{"formula": "Heusler DyPd₂In", "measured": "volume 18.97 Å³/atom (diffraction)", "xc": "r2SCAN", "volume [Å³ per atom]": 19.1}
{"formula": "Ba₃Lu₂MoO₉", "sg": "P3̄m1", "xc": "r2SCAN", "volume [Å³ per atom]": 14.9}
{"formula": "HgTaS₂", "sg": "P6₃/mmc", "xc": "r²SCAN+rVV10", "volume [Å³ per atom]": 21.4}
{"formula": "NaSbN₂", "sg": "R3̄m", "xc": "r2SCAN", "volume [Å³ per atom]": 12.5}
{"formula": "orthorhombic antiperovskite Ba₃GeO", "xc": "r²SCAN+rVV10", "volume [Å³ per atom]": 30.5}
{"formula": "La₃PSe₃", "sg": "Pm3̄m", "xc": "r²SCAN+rVV10", "volume [Å³ per atom]": 31.3}
{"formula": "Al₄P₂S₃", "sg": "Cmc2₁", "xc": "HSE06", "volume [Å³ per atom]": 21.7}
{"formula": "La₃Sn₂Ge₃", "sg": "Cmcm", "xc": "r²SCAN+rVV10", "volume [Å³ per atom]": 27.0}